Calculated properties

[HSE06] GaBP2 in P3m1, (0001) in-plane biaxial strain of +3%: cell length a = 3.610 Å, cell parameter along the c axis = 11.76 Å, mass density = 3.564 g/cm^3, mean distance to the closest neighbouring atom = 2.120 Å, shortest P–X distance (X in the first shell) = 1.979 Å, maximum first-shell bond length around phosphorus = 2.359 Å
[r2SCAN] ScGaAl2N4 in Pmm2: cell length a = 3.195 Å, cell parameter along the b axis = 6.405 Å, cell parameter along the c axis = 4.535 Å, mass density = 4.020 g/cm^3, mean distance to the closest neighbouring atom = 1.933 Å, shortest Al–X distance (X in the first shell) = 1.908 Å
[PBEsol] MgSc3Ru2 in P4/mmm: cell length a = 3.207 Å, cell parameter along the c axis = 10.74 Å, mass density = 5.429 g/cm^3, mean distance to the closest neighbouring atom = 2.788 Å
[r2SCAN] TaRuCu in I4mm: cell length a = 3.235 Å, cell parameter along the c axis = 8.296 Å, mass density = 13.22 g/cm^3, mean distance to the closest neighbouring atom = 2.661 Å
[r2SCAN] TaW3 in Immm, (001) in-plane biaxial strain of +2%: cell length a = 3.258 Å, cell parameter along the b axis = 4.607 Å, cell parameter along the c axis = 8.891 Å, mass density = 18.23 g/cm^3, mean distance to the closest neighbouring atom = 2.743 Å, shortest Ta–X distance (X in the first shell) = 2.782 Å
[r2SCAN] Y2SbTe in C2/m: cell length a = 7.575 Å, cell parameter along the b axis = 4.378 Å, cell parameter along the c axis = 7.601 Å, mass density = 5.969 g/cm^3, mean distance to the closest neighbouring atom = 3.072 Å, mean bond length at the Y site for 6-fold coordination = 3.098 Å
[r2SCAN] Cd2SSe in I41/amd: cell length a = 5.576 Å, cell parameter along the c axis = 11.13 Å, mass density = 6.446 g/cm^3, mean distance to the closest neighbouring atom = 2.724 Å, shortest Cd–X distance (X in the first shell) = 2.702 Å, maximum first-shell bond length around cadmium = 2.863 Å
[HSE06+D3] GaPSe4 in P-42c: cell length a = 6.091 Å, cell parameter along the c axis = 9.305 Å, mass density = 4.007 g/cm^3, mean distance to the closest neighbouring atom = 2.251 Å, shortest Se–X distance (X in the first shell) = 2.219 Å, maximum first-shell bond length around selenium = 2.409 Å
[r2SCAN] Ti2Mo2C3 in C2/m, +0.75% biaxial strain in the (001) plane: cell length a = 10.14 Å, cell parameter along the b axis = 3.069 Å, cell parameter along the c axis = 5.257 Å, mass density = 6.709 g/cm^3, mean distance to the closest neighbouring atom = 2.096 Å, shortest Mo–X distance (X in the first shell) = 2.098 Å
[r2SCAN] GaAlAsSb in Pmm2, at p = 4.5 GPa: cell length a = 4.103 Å, cell parameter along the b axis = 4.100 Å, cell parameter along the c axis = 5.796 Å, mass density = 4.997 g/cm^3, mean distance to the closest neighbouring atom = 2.477 Å, shortest As–X distance (X in the first shell) = 2.442 Å
[HSE06] AgIn3As2S2 in P-4m2, at p = 1.5 GPa: cell length a = 4.190 Å, cell parameter along the c axis = 11.84 Å, mass density = 5.323 g/cm^3, mean distance to the closest neighbouring atom = 2.548 Å, shortest In–X distance (X in the first shell) = 2.508 Å, maximum first-shell bond length around indium = 2.603 Å
[r2SCAN] K2MgH3F in Immm, -1% biaxial strain in the (001) plane: cell length a = 3.943 Å, cell parameter along the b axis = 4.018 Å, cell parameter along the c axis = 13.52 Å, mass density = 1.931 g/cm^3, mean distance to the closest neighbouring atom = 2.214 Å, shortest K–X distance (X in the first shell) = 2.766 Å
[r2SCAN] Ba2CoAgC in P4/mmm: cell length a = 5.862 Å, cell parameter along the c axis = 3.632 Å, mass density = 6.034 g/cm^3, mean distance to the closest neighbouring atom = 2.588 Å, shortest Co–X distance (X in the first shell) = 1.816 Å, maximum first-shell bond length around cobalt = 1.816 Å
[PBEsol] MgAg2Zn in Fm-3m: cell length a = 6.378 Å, mass density = 7.818 g/cm^3, mean distance to the closest neighbouring atom = 2.762 Å; vs experiment: a = 6.452 Å (diffraction)
[r2SCAN] NiAg7 in Fm-3m: cell length a = 8.066 Å, mass density = 10.30 g/cm^3, mean distance to the closest neighbouring atom = 2.852 Å
[r2SCAN] B2 PdIn, (111) in-plane biaxial strain of -2%: cell length a = 3.246 Å, mass density = 10.76 g/cm^3, mean distance to the closest neighbouring atom = 2.785 Å, shortest Pd–X distance (X in the first shell) = 2.785 Å, maximum first-shell bond length around palladium = 2.886 Å, (111) out-of-plane strain = 2.019 %; vs experiment: unstrained PdIn (CsCl type, Pm-3m): a = 3.22 Å
[r2SCAN] Li2SnN2 in P-3m1: cell length a = 3.257 Å, cell parameter along the c axis = 5.437 Å, mass density = 5.341 g/cm^3, mean distance to the closest neighbouring atom = 2.095 Å, mean bond length at the Sn site for 6-fold coordination = 2.245 Å
[r2SCAN] B11 TiAu: cell length a = 3.328 Å, cell parameter along the c axis = 6.091 Å, mass density = 12.05 g/cm^3, mean distance to the closest neighbouring atom = 2.721 Å; vs experiment: a = 3.33 Å (TiCu type (B11), room-temperature phase)
[r2SCAN] Na2Hf2O5 in C2/m, +1.5% uniaxial strain along [100]: cell length a = 12.80 Å, cell parameter along the b axis = 3.826 Å, cell parameter along the c axis = 6.119 Å, mass density = 5.353 g/cm^3, mean distance to the closest neighbouring atom = 2.013 Å, shortest O–X distance (X in the first shell) = 1.875 Å
[r2SCAN] Cd3HgSb4As4 in R3m, +4.5% biaxial strain in the (0001) plane: cell length a = 8.172 Å, cell parameter along the c axis = 16.98 Å, mass density = 6.720 g/cm^3, mean distance to the closest neighbouring atom = 2.869 Å, shortest Cd–X distance (X in the first shell) = 2.973 Å, maximum first-shell bond length around cadmium = 3.299 Å
[HSE06] MgInAlO4 in Imma: cell length a = 5.914 Å, cell parameter along the b axis = 6.126 Å, cell parameter along the c axis = 8.571 Å, mass density = 4.923 g/cm^3, mean distance to the closest neighbouring atom = 1.971 Å
[r2SCAN] Mg2La2Pd in I4/mmm, (001) in-plane biaxial strain of -1.5%: cell length a = 3.599 Å, cell parameter along the c axis = 20.86 Å, mass density = 5.321 g/cm^3, mean distance to the closest neighbouring atom = 3.106 Å, shortest Pd–X distance (X in the first shell) = 3.123 Å, maximum first-shell bond length around palladium = 3.123 Å
[r2SCAN] Al2AsSb in P3m1, at p = 1.5 GPa: cell length a = 4.147 Å, cell parameter along the c axis = 6.855 Å, mass density = 4.076 g/cm^3, mean distance to the closest neighbouring atom = 2.504 Å, shortest Al–X distance (X in the first shell) = 2.455 Å, maximum first-shell bond length around aluminum = 2.653 Å
[r2SCAN] In4AlSb5 in I-4: cell length a = 10.23 Å, cell parameter along the c axis = 6.477 Å, mass density = 5.359 g/cm^3, mean distance to the closest neighbouring atom = 2.756 Å, mean bond length at the Sb site for 4-fold coordination = 2.805 Å
[r2SCAN] MnRh2Ga in Fm-3m: cell length a = 6.020 Å, mass density = 10.06 g/cm^3, mean distance to the closest neighbouring atom = 2.607 Å
[r2SCAN] Ti5In3 in Cmmm: cell length a = 8.416 Å, cell parameter along the b axis = 8.516 Å, cell parameter along the c axis = 4.148 Å, mass density = 6.522 g/cm^3, mean distance to the closest neighbouring atom = 2.912 Å
[r2SCAN] Ti2InC in P63/mmc: cell length a = 3.131 Å, cell parameter along the c axis = 14.14 Å, mass density = 6.156 g/cm^3, mean distance to the closest neighbouring atom = 2.347 Å, shortest In–X distance (X in the first shell) = 3.024 Å, maximum first-shell bond length around indium = 3.131 Å; vs experiment: a = 3.13, c = 14.06 Å (MAX phase), density = 6.19 g/cm³ (X-ray diffraction)
[r2SCAN] Li3ClI2 in Imm2, (001) in-plane biaxial strain of +1.5%: cell length a = 4.405 Å, cell parameter along the b axis = 13.27 Å, cell parameter along the c axis = 5.849 Å, mass density = 3.013 g/cm^3, mean distance to the closest neighbouring atom = 2.521 Å, shortest Li–X distance (X in the first shell) = 2.380 Å
[r2SCAN] FePtNi2 in F222: cell length a = 5.186 Å, cell parameter along the b axis = 5.187 Å, cell parameter along the c axis = 7.285 Å, mass density = 12.48 g/cm^3, mean distance to the closest neighbouring atom = 2.584 Å, mean bond length at the Fe site for 12-fold coordination = 2.587 Å
[r²SCAN+D3(BJ)] InSiTe2S in C2, at p = 2 GPa: cell length a = 6.745 Å, cell parameter along the b axis = 11.58 Å, cell parameter along the c axis = 6.800 Å, mass density = 5.383 g/cm^3, mean distance to the closest neighbouring atom = 2.394 Å, shortest Te–X distance (X in the first shell) = 2.498 Å
[r2SCAN] K2AgSbO4 in I-4, (001) in-plane biaxial strain of +2%: cell length a = 6.470 Å, cell parameter along the c axis = 7.079 Å, mass density = 4.168 g/cm^3, mean distance to the closest neighbouring atom = 2.173 Å, shortest Sb–X distance (X in the first shell) = 1.894 Å, maximum first-shell bond length around antimony = 1.894 Å
[r2SCAN] MgSc2In in Cmcm: cell length a = 6.753 Å, cell parameter along the b axis = 10.42 Å, cell parameter along the c axis = 5.095 Å, mass density = 4.242 g/cm^3, mean distance to the closest neighbouring atom = 3.055 Å